Calculated properties

Calculations on monoclinic Sn3ZrS5BrTe2 [#8] (closely spaced dopants) with HSE12 (remark: doubtful: it includes the strain energy of another functional's geometry) yield a pair interaction energy E_int (negative values indicate attraction) of -0.196 eV.
With HSE, we obtain for CaAuCuGe2 [I-4m2] a density of states within about 0.4 eV of the Fermi energy of 0.259 states/eV per atom.
With r2SCAN+SOC, we obtain for orthorhombic SiSn (001) [#69] (5.5-Å-thick slab passivated with hydrogen) (remark: doubtful: it includes the strain energy of another functional's geometry) an excess energy per unit surface area vs. the bulk and free H2 molecules of 0.822 J m⁻².
Calculations on the Ta_Mo[0] defect in triclinic MoTaZr2C4 [#1] (relative to the pure elements, supercell of 32 atoms) with GGA-PBEsol yield a formation energy of -1.59 eV.
With HSE, we obtain for trigonal GaSnInF6 [#143] (remark: doubtful: it includes the strain energy of another functional's geometry) a heat of formation of -2.33 eV/atom.
With r²SCAN, we obtain for orthorhombic Y4O3 [#69] a volume of 16.4 Å³/atom.
Calculations on orthorhombic AgNpCsS3 [#63] with GGA-PBEsol yield an a-axis lattice constant of 4.051 angstrom, a unit-cell edge length b of 15.09 angstrom and a cell length c of 10.25 angstrom. As measured, it has a = 4.077 Å (single crystal, 100 K, single-crystal X-ray diffraction, on the paper's own axes).
Calculations on orthorhombic PdNbSi (110) [#62] (9.7 Å thick film) with optB88-vdW yield a WF of 4.14 eV.
Calculations on IrPtGe2Si2 [C2/m] with GGA-PBEsol yield a volume of 16.6 Å³/atom.
With vdW-DF-cx, we obtain for trigonal WTaS2Se2 [#156] a density of states within about 0.4 eV of the Fermi energy of 0.362 states/eV per atom.
With HSE, we obtain for I substituting for Br (site 1 of 8) in RbBr4 [P1] (1 in 24) a substitution energy of 0.24 eV.
Calculations on orthorhombic In3NP2 (100) [#44] (7.9 Å thick film) with HSE yield an E_vac − E_VBM of 5.77 eV.
Calculations on monoclinic Ga3B5N4As4 [#8] with r²SCAN (remark: doubtful) yield a density of states within about 0.4 eV of the Fermi energy of 0.119 states/eV per atom.
Calculations on tetragonal CuBa2Ge2O7 [#113] with SOGGA yield a calculated band gap of 0.21 eV.
Calculations on a neutral V-on-Ir antisite (site 1 of 2) in VCrIr6 [P-6m2] (24-atom cell) with r²SCAN yield a density of states within about 0.4 eV of the Fermi energy of 0.691 states/eV per atom.
With GGA-PBEsol, we obtain for trigonal PbCa2Br6 [#162] a bulk modulus B of 27 GPa.
Calculations on orthorhombic Fe2BiScO6 [#38] with r²SCAN (remark: not the ground state) yield a largest atomic spin magnetic moment of 3.834 μB.
Calculations on hexagonal GaAgV4C2 [#187] with r2SCAN+D3(BJ)-ATM (remark: doubtful: it includes the strain energy of another functional's geometry) yield a heat of formation of -0.46 eV/atom.
Calculations on Ta substituting for Hf (14-fold site) in Hf6CoP2 [P31m] (1 in 18) with HSE yield a substitution energy of 0.06 eV.
With r2SCAN+D3(BJ), we obtain for trigonal CuYMgP2 (11-20) [#156] (12.0 Å thick film) an E_vac − E_VBM of 3.89 eV.
Calculations on the As_Te defect (next to 3 Sb) in trigonal GeBi2Sb2Te7 [#164] (substitution level 1/21) with PET-OMAD-S (machine-learned potential) (remark: doubtful: it includes the strain energy of another functional's geometry) yield a substitution energy of 0.45 eV.
Calculations on a sheet of Ti2CF2 [P-3m1] (2 layers) with r2SCAN+D3(BJ) yield an average nearest-neighbor distance of 2.108 angstrom, a z_max − z_min of the atomic positions of 11.69 angstrom and an average interlayer distance d of 6.946 angstrom.
Calculations on Rb substituting for K (site 2 of 3) in K3NaCu2P2 [Pm] (1 in 12) with r²SCAN yield a substitution energy of 0.22 eV.
Calculations on monoclinic Sn3Cu2Zn2SiP8 [#5] with WC (remark: doubtful: it includes the strain energy of another functional's geometry) yield a heat of formation of -0.08 eV/atom.
Calculations on Sc2Cu2Hf2AsS7 [P1] (close pair) with HSE (remark: doubtful: it includes the strain energy of another functional's geometry) yield a pair interaction energy E_int (negative values indicate attraction) of -1.730 eV.
With r²SCAN, we obtain for rhombohedral Sc4S [#166] an a-axis lattice constant of 3.435 angstrom and a cell length c of 33.52 angstrom.
With PET-MAD-S 1.6 (machine-learned potential), we obtain for cubic HfGe (001) [#225] (5.4 Å thick film) a surface energy γ of 1.03 J m⁻².
With r²SCAN, we obtain for WMn2Si [P4/mmm] an a-axis lattice constant of 4.028 angstrom and a cell length c of 2.945 angstrom.
Calculations on orthorhombic NiCdF4 (100) [#65] (10.4 Å thick film) with r2SCAN+rVV10 yield an E_vac − E_VBM of 7.73 eV.
With r²SCAN, we obtain for the Ir_Rh defect in cubic Al2RhRu [#225] (substitution level 1/8) (remark: doubtful) a density of states within about 0.4 eV of the Fermi energy of 0.368 states/eV per atom.
Calculations on the V_Sb[0] defect in tetragonal Cu2LaSb2S2O4 [#139] (calculated in a cell of 44 atoms) with LDA yield a density of states within about 0.4 eV of the Fermi energy of 0.399 states/eV per atom.
Calculations on the Na_Zr defect (site 1 of 2) in orthorhombic TiZr3Hf4 [#31] (substitution level 1/12) with r2SCAN-L yield a density of states within about 0.4 eV of the Fermi energy of 1.030 states/eV per atom.